First-principles data

We ran r²SCAN on hexagonal Cu2GeMg (P63/mmc, hexagonal) and found that its smallest principal value of the phonon-limited resistivity tensor at 300 K is 14.85 μΩ-cm.

When the (100) surface of YTa2O5N (Pc) is calculated with r²SCAN (remark: may be polar), the surface energy γ is 1.58 J/m^2.

We ran Boltzmann equation in r2SCAN, with Rh's mass set to 27 on spinel MgRh2O4 (Fd-3m) (temperature: 300, mass of: Rh, mass: 27.0) and found that its average lattice thermal conductivity at 300 K (BTE, r2SCAN) with the atomic mass of one element changed is 55.12 W m-1 K-1, its maximum directional κL at 300 K from the r2SCAN phonon Boltzmann transport equation with one element's mass modified is 55.12 W m-1 K-1, its lattice thermal conductivity along the least conductive direction at 300 K (BTE, r2SCAN, one element's atomic mass modified) is 55.12 W m-1 K-1, its κ_lat anisotropy ratio (max/min) at 300 K from the r2SCAN phonon BTE with mass substitution on a single element is 1.00, its direction-averaged κL at 300 K without isotope scattering (r2SCAN phonon BTE, modified atomic mass for one element) is 56.11 W m-1 K-1 and its mean fractional linewidth ⟨Γ/ω⟩ at T = 300 K from the phonon BTE (r2SCAN, one element assigned a different mass) is 0.46 %.

We ran r2SCAN+U on orthorhombic BaCuO3Sr (Imm2, orthorhombic) and found that its ρ is 5.88 g/cm^3 and its decomposition energy (negative if stable) is 27 meV per atom.

We ran r2SCAN, from the optical spectrum on monoclinic Li2ScSe8Zr4 (C2/m, monoclinic) and found that its intraband plasma energy ħω_p is 3.41 eV.

When tetragonal germania (GeO2) (I4/m, tetragonal) is calculated with B3LYP (remark: without LO-TO splitting), the highest optical phonon frequency at Γ is 818 1/cm. Experiment gives GeO2 (rutile-type, P42/mnm) a highest zone-centre phonon of 873 cm⁻¹ (300 K, micro-Raman spectroscopy).

We ran TASK on monoclinic AsO5Ta (C2, monoclinic) and found that its calculated band gap is 4.58 eV.

When γ-selenium(IV) oxide is calculated with r2SCAN+rVV10, the net magnetization is 0.00 μB/atom.